DFT results

Q: What does PET-OMAD-S+D3(BJ) (machine-learned potential) give for AsPSeTe2 (R3m, No. 160) (remark: without LO-TO splitting)?
A: The highest phonon wavenumber at q = 0 (without LO–TO splitting) is 301 cm^-1.

Task: estimate the PET-OMat-S+D3(BJ) (machine-learned potential) result for NaLiCu2Se2 (Immm, No. 71) (biaxial ε_∥ = +2%, (001) plane).
Answer: mean atomic volume 24.0 A^3/atom

Q: What does DFT (PBEsol) give for IrCo (R-3m) (-2.4% biaxial strain in the (11-20) plane)?
A: The lattice constant a is 2.598 Å, the lattice parameter c is 12.12 Å, the ρ is 17.33 g cm⁻³, the mean nearest-neighbour distance is 2.507 Å, the min. Co–1NN distance is 2.507 Å and the longest center-to-vertex distance in the Co coordination polyhedron is 2.675 Å.

Q: What does DFT (PBEsol) give for BiSbTe4 (P-6m2)?
A: The near-Fermi-level density of states (DOS, window half-width ≈ 0.2 eV) is 0.715 states/eV per atom.

Q: What does DFT (PBEsol) give for double perovskite Ba2ZnMoO6?
A: The lowest ω_opt(Γ) (< 0 if imaginary) is 117.9 cm^-1, the direction-averaged optical dielectric constant is 5.401, the orientationally averaged refractive index in the long-wavelength limit is 2.324 and the double refraction (n_e − n_o) is 0.000.

Task: estimate the DFT (PBE) result for PtHgSe2 (C2/m) (remark: doubtful).
Answer: ρ 8.278 g cm⁻³ and lattice constant a 9.675 Å

Experiment gives ZrSe2 (P-3m1) a density of 5.47 g/cm³.
Q: What does r2SCAN+D3(BJ) give for ZrSe2 (P21/c)?
A: The lattice constant a is 6.375 Å, the b-axis length is 6.723 Å, the lattice parameter c is 6.581 Å, the ρ is 5.938 g cm⁻³, the mean nearest-neighbour distance is 2.670 Å and the β (conventional cell) is 98.81 degrees.

Task: estimate the HSE06@PBE result for smithsonite (ZnCO3).
Answer: theoretical electronic band gap 5.87 eV

Q: What does DFT (PBE) give for CaBi2O4 (Fd-3m, No. 227)?
A: The lowest ω_opt(Γ) (< 0 if imaginary) is -121.6 cm^-1, the direction-averaged optical dielectric constant is 5.453, the orientationally averaged refractive index in the long-wavelength limit is 2.335 and the double refraction (n_e − n_o) is 0.000.

Task: estimate the r2SCAN+rVV10 result for ordered InP0.5As0.5 (P3m1, No. 156).
Answer: mean atomic volume 26.8 A^3/atom

Q: What does DFT (PBEsol) give for CsSb2 (Fd-3m, No. 227)?
A: The mean atomic volume is 33.6 A^3/atom.

Task: estimate the DFT (PBE) result for Ti2NbMo3 (Cmmm, No. 65).
Answer: near-Fermi-level density of states (DOS, window half-width ≈ 0.2 eV) 1.069 states/eV per atom

Task: estimate the DFT (PBE) result for In2SbBi (P21/m, No. 11) (biaxial ε_∥ = +2.4%, (001) plane) (remark: doubtful).
Answer: E_strain 4.386 meV/atom

Task: estimate the GFN1-xTB (tight binding) result for ordered W0.75Mo0.25S2 (P-6m2, No. 187) (under uniaxial strain of +1% in the [1-100] direction, other dimensions fixed).
Answer: lowest ω_opt(Γ) (< 0 if imaginary) 14.65 cm^-1

Q: What does HSE06 hybrid DFT give for Pb2ZrSnO6 (Fm-3m, No. 225)?
A: The theoretical electronic band gap is 3.67 eV.

Task: estimate the DFT (PBE) result for Ta2V3Si (P63/mmc, No. 194).
Answer: mean atomic volume 14.8 A^3/atom

Q: What does PET-OMAD-S (machine-learned potential) give for In2Ga3AsN6 (P3m1, No. 156) (remark: without LO-TO splitting)?
A: The highest phonon wavenumber at q = 0 (without LO–TO splitting) is 688 cm^-1.

Task: estimate the DFT (PBE) result for cubic perovskite SrTaO3.
Answer: near-Fermi-level density of states (DOS, window half-width ≈ 0.2 eV) 0.231 states/eV per atom

Q: What does DFT (PBE) give for zinc-blende BSb?
A: The static relative permittivity is 12.0.

Task: estimate the DFT (PBE) result for GeBi3SbTe7 (P3m1, No. 156) (biaxial ε_∥ = +1.5%, (0001) plane).
Answer: theoretical electronic band gap 0.30 eV

Task: estimate the GFN1-xTB (tight binding) result for ordered Hf0.25Ti0.75O2 (Cmmm, No. 65) (remark: doubtful).
Answer: electron band mass 1.40 m₀

Task: estimate the DFT (PBE) result for a two-dimensional (2D) nanosheet of MoReS2Se2 (isotropic in-plane strain of +1.6%).
Answer: near-Fermi-level density of states (DOS, window half-width ≈ 0.2 eV) 0.588 states/eV per atom, E_strain 4.400 meV/atom and average in-plane stress (tensile positive) 1.274 N/m

Q: What does DFT (PBE) give for ZrHf3Si4 (Pmm2) (at 12 GPa)?
A: The theoretical electronic band gap is 0.00 eV.

Experiment gives KNbO3 (P4mm) a volume of 12.98 Å³/atom (diffraction).
Task: estimate the SCAN result for rhombohedral KNbO3 (R3m).
Answer: mean atomic volume 13.2 A^3/atom